Computed values

Ti2ZnGa3 [R-3m] / PBEsol / bulk elastic modulus 125 GPa
ilmenite-type lithium tantalate / r2SCAN / heat of formation -2.89 eV atom⁻¹; vs measured: LiTaO3 (rhombohedral, R3c): formation enthalpy = -1416 kJ/mol, or -2.935 eV/atom (powder, 298 K, oxide melt solution calorimetry with thermochemical cycle)
hafnium disulphide [Pnma] / HISS / lowest zone-center optical phonon frequency (negative if imaginary) 41.14 cm⁻¹
Be4ZrTi [Immm] / SOGGA / density of states within about 0.2 eV of the Fermi energy 0.544 states/eV per atom
Au4In2SnBi3Sb2 [I-42m] / PBEsol / mean atomic volume 26.0 A^3/atom
RbCN [Pmmn], using the KCN cell parameters / M06-HF / calculated direct band gap 13.13 eV
Ag₂PbS₃ [Cmc2₁] / vdW-DF3-opt2 / mean atomic volume 25.4 A^3/atom
IrRu₃ [P6₃/mmc] / r2SCAN+rVV10 / calculated VBM–CBM gap 0.00 eV
fluorite calcium fluoride, +1.5% uniaxial strain parallel to [110] / r2SCAN / mass per unit volume 3.204 g cm⁻³ / mean NN distance 2.347 Å / minimum first-shell distance around Ca 2.347 Å / distance from calcium to the furthest atom in its first coordination sphere 2.373 Å / mean ε_trans -0.448 %; vs measured: unstrained CaF2 (fluorite, Fm-3m): density = 3.2 g/cm³ (colorless)
NiCu₂In [P4/mmm] / PBEsol / electron-phonon resistivity at 300 K 7.6 μΩ-cm
HfZr2TaN4 [P2/m] / rMS-RPBEl / density of states within about 0.2 eV of the Fermi energy 0.345 states/eV per atom
zirconium monotelluride [P6̄m2], (101̄0) plane strained biaxially by +1.6% / PBEsol / mean atomic volume 23.7 A^3/atom; vs measured: unstrained ZrTe (P-6m2): volume = 23.63 Å³/atom (diffraction)
ordered CaAuAs₀.₂₅P₀.₇₅ [Fmm2] / AM05 / heat of formation -0.87 eV atom⁻¹
ordered LuSc₀.₅In₀.₅N₂ [P4/mmm] / PET-MAD-S 1.6 (machine-learned potential) / bulk elastic modulus 178 GPa
ordered Sr₀.₅Ca₀.₅S [R3̄m] / DD-PBE0 / calculated VBM–CBM gap 3.91 eV
Ti6O [P-31m], +3.6% uniaxial strain along [0001] / HSE06 / mean atomic volume 15.4 A^3/atom; vs measured: unstrained Ti6O (P-31m): volume = 15.43 Å³/atom (diffraction)
HfAuGa [F-43m] / MS2 / mean atomic volume 19.6 A^3/atom
Sr₂Zn₃NiSi₄N₂ [C222] / PBEsol / heat of formation -0.54 eV atom⁻¹
Rb₂AgCuTe₂ [P6̄m2] / evGW@r2SCAN / calculated VBM–CBM gap 1.47 eV
Sr2Bi2O7 [Imma] / PBEsol / heat of formation -1.77 eV atom⁻¹
Nb₂MoZn [P4/mmm] / r2SCAN (remark: doubtful) / mean Fermi velocity ⟨vF⟩ 4.096 10⁵ m/s
VCrB₂ [Amm2], at p = 5 GPa / r2SCAN / calculated VBM–CBM gap 0.00 eV
LiAgGa₂Te₄ [I4̄] / HSE06 (remark: without LO-TO splitting) / highest phonon wavenumber at q = 0 (without LO–TO splitting) 310 cm⁻¹
AgIr7 [P4/mmm], -0.5% biaxial strain in the (110) plane / WC / density of states within about 0.2 eV of the Fermi energy 0.871 states/eV per atom
Rb₂PoCl₆ [I4/m] / SG4 / mean atomic volume 32.7 A^3/atom
PbCd₂Te₃ [Pmn2₁] / PBEsol / heat of formation -0.29 eV atom⁻¹
NaNbTe₂ [P6̄m2] / PBEsol (remark: doubtful) / low-frequency dielectric constant 18.2
Li₂TlAsBr₆ [R3̄] / PBEsol / c13 8.54 GPa / c33 22.38 GPa / c44 6.94 GPa / ν_VRH 0.266 / polycrystalline longitudinal elastic wave velocity vl 2.527 km s⁻¹ / polycrystalline transverse sound velocity 1.426 km s⁻¹
TiIrCoIn [F4̄3m], using the ScIrCoIn cell parameters / r2SCAN (remark: without LO-TO splitting) / highest phonon wavenumber at q = 0 (without LO–TO splitting) 203 cm⁻¹
Na₂Al₂P₂S [C2/m] / PBEsol (remark: without LO-TO splitting) / highest phonon wavenumber at q = 0 (without LO–TO splitting) 444 cm⁻¹
CaPbTe₂ [R3̄m] / HISS / calculated direct band gap 2.244 eV
HfNb₃AuIn [P1] / PET-MAD-S 1.6 (machine-learned potential) / isotropic shear modulus μ (Hill approximation) 50.64 GPa / aggregate Young's modulus Y (VRH) 135.6 GPa / ν_VRH 0.339 / polycrystalline longitudinal elastic wave velocity vl 4.290 km s⁻¹ / polycrystalline transverse sound velocity 2.118 km s⁻¹ / θD^el 266.0 K